1. C3H3IO2 (space group Cmce, orthorhombic), at 0.5 GPa: r²SCAN+rVV10 volume 12.6 Å³/atom; vs experiment: C3H3IO2 (Cmce) at ambient pressure: volume = 13.97 Å³/atom (213 K, diffraction)
2. Mg2SnSiN4 (space group I-4), +2% uniaxial strain along [001]: DFT-PBEsol static permittivity 9.4
3. V3Mn4Si (space group R-3m), -2% uniaxial strain along [1-100]: DFT-PBEsol volume 11.1 Å³/atom
4. Cu6Sn2BiSb (space group P-6m2): DFT (r2SCAN) energy of formation 0.23 eV/atom